Computed values

Cl4 In2 Na1 Tl1 [P2/m, No. 10] by DD-RSH-CAM => calculated band gap 2.78 eV
B2 Ba2 Mg1 O6 [R3̄m, No. 166] by HSE => calculated band gap 6.61 eV
Ag1 Mg2 Rb1 Sb2 [P4mm, No. 99] by GGA-PBEsol => calculated band gap 0.00 eV
ordered Hf₀.₅Zr₀.₅Ni₂Al [P6̄m2, No. 187] by r²SCAN => calculated band gap 0.00 eV
CO2 [Pnma], at 1 GPa by r2SCAN+D3(BJ)-ATM => calculated band gap 7.41 eV
Rb1 S2 Y1 [P6₃/mmc, No. 194], +2.25% (101̄0) biaxial strain by r2SCAN-L => calculated band gap 2.53 eV [measured: Rb1 S2 Y1 (R-3m): optical gap = 4.04 eV (at room temperature, from photoluminescence excitation spectra, on an Eu-doped single crystal)]
YWN3 [Pm], +1.2% biaxial strain in the (001) plane by GLLB-SC => calculated band gap 2.17 eV
Ba1 La1 Zn4 [F4̄3m, No. 216] by HSE => calculated band gap 0.00 eV
Al5 N2 P3 [Imm2, No. 44], in the unit cell of Al₅N₂As₃ by evGW0@r2SCAN => calculated band gap 1.28 eV
NiCuAs2 [P-3m1] by HSE => calculated band gap 0.00 eV
ordered BeSn₀.₅Ge₀.₅P₂ [I4̄, No. 82], -1% (001) biaxial strain by r²SCAN => calculated band gap 1.12 eV
CdMgSSe [Pmm2] by GW (G0W0 from r2SCAN) => calculated band gap 3.04 eV
Ga1 Mg2 Si1 [Amm2, No. 38], [100] axis strained uniaxially by -1.5% by HSE => calculated band gap 0.00 eV
C1 Ga2 O1 [P4̄m2, No. 115] by r²SCAN => calculated band gap 1.12 eV
F6 Fr2 Na1 Tl1 [Fm3̄m, No. 225] by mTASK => calculated band gap 5.46 eV
Au2 Mg1 Si1 Te4 [I4̄, No. 82] by HSE => calculated band gap 0.93 eV